O5 Se1 U1 [P21/m, monoclinic]
functional: r2SCAN+rVV10
cell volume per atom: 14.8 A^3/atom
experiment: volume 15.22 Å³/atom (diffraction)

B6 Ba3 Ca5 N12 Na2 [P2/m, monoclinic]
functional: HSE06 hybrid DFT
theoretical lowest direct bandgap: 3.46 eV
theoretical Eg (with SOC): 3.38 eV

C1 Ta2(0 0 1) [Cmce, orthorhombic]
functional: r2SCAN meta-GGA
vacuum work function: 4.95 eV

Nb2Mn4Si5 [Ibam], (011) surface
functional: r2SCAN meta-GGA
remark: on (011), N next to Nb, H to Mn and Nb
r2SCAN dissociative adsorption energy of NH3 (adjacent fragments): -1.53 eV

Nb2 S1(10-10) [P63/mmc, hexagonal]
functional: r2SCAN+D4
remark: perhaps lowered by a distortion
E_surf: 1.71 J m⁻²

Cu1 Ge1 O5 Si1 [Pnma, orthorhombic]
functional: r2SCAN+U+rVV10
net magnetization: 0.00 Bohr magnetons per atom

Mn1 Nb3 O4(1 0 0) [Pm-3n, cubic], slab: large
functional: r2SCAN meta-GGA
H adsorption energy (r2SCAN): -0.63 eV

As1 Sr1 [P-62m, hexagonal]
functional: HSE06 hybrid DFT
theoretical lowest direct bandgap: 1.50 eV
theoretical Eg (with SOC): 0.56 eV

Cu2 Hf1 I6 [Pc, monoclinic]
functional: r2SCAN+rVV10
layer exfoliation energy: 12.3 meV/Å^2

K7LaIrTa7O24 [F222]
functional: r2SCAN meta-GGA
E_f: -2.85 eV/atom

KBaTaNb4O9 [P4mm]
functional: r2SCAN meta-GGA
mass density: 6.91 g/cm3
E_hull (compound itself excluded from the hull): 33 meV/atom
E_coh: 6.60 eV/atom
total density of states (TDOS) at EF: 0.21 per eV per atom

ThPtPb [F-43m]
functional: HSE06 hybrid DFT
theoretical lowest direct bandgap: 0.59 eV
theoretical Eg (with SOC): 0.42 eV

I2 Sn1 Sr3 [C2/m, monoclinic]
functional: HSE06 hybrid DFT
theoretical lowest direct bandgap: 0.90 eV
theoretical Eg (with SOC): 0.72 eV

Cl12 Cs1 H12 N3 Sn4 [I23, cubic]
functional: r2SCAN+rVV10
cell volume per atom: 20.7 A^3/atom

C1 In2 Nb2 [P63/mmc, hexagonal]
functional: r2SCAN meta-GGA
mass density: 7.99 g/cm3
E_coh: 5.48 eV/atom
total density of states (TDOS) at EF: 0.416 per eV per atom

As1 Cu1 Ge1 Te1(0001) [R3m, rhombohedral]
functional: the study of adsorption in HSE06 (starting from r2SCAN+rVV10's structures)
energy of adsorption of COOH from the Heyd–Scuseria–Ernzerhof (HSE06) functional: -0.66 eV

Bi2 O1 Sr4 [I4/mmm, tetragonal]
functional: r2SCAN+rVV10
net magnetization: 0.00 Bohr magnetons per atom

InGaTe2 [P63mc]
functional: the study of doping limits (r2SCAN+rVV10, against HSE06's band edges)
EF − EV at the p-type doping limit: -0.77 eV
n-type doping limit (E_CBM − EF): -0.21 eV

Sb1 Si17 Tl1 [P3m1, trigonal]
functional: r2SCAN meta-GGA
E_f: 0.05 eV/atom

Sn3 Y3 Zr2(11-20) [P63/mcm, hexagonal]
functional: r2SCAN meta-GGA
remark: on the Sn side of (11−20), next to Zr
Ea(CH4(g) dissociative adsorption, r2SCAN): 0.10 eV
dissociation barrier of adsorbed CH4 (r2SCAN): 0.50 eV
r2SCAN transition-state energy for CH4 dissociation: 0.10 eV

CaGe(BO3)2 [R-3]
functional: r2SCAN meta-GGA
modulus of rigidity (G): 75 GPa
Young's modulus E: 192 GPa

C2 N1 Ta1 Ti2 [P63/mmc, hexagonal]
functional: r2SCAN, from the Fermi surface
mean intraband plasma frequency: 2.36 eV

Be3 Cd1 Se4 [Pna21, orthorhombic]
functional: r2SCAN+rVV10
net magnetization: 0.00 Bohr magnetons per atom

Cs1 In16 Ni18 Rb1 Sb4 [R3m, rhombohedral]
functional: r2SCAN+rVV10
mass density: 7.82 g/cm3
E_hull (compound itself excluded from the hull): 47 meV/atom
E_coh: 3.82 eV/atom
total density of states (TDOS) at EF: 0.51 per eV per atom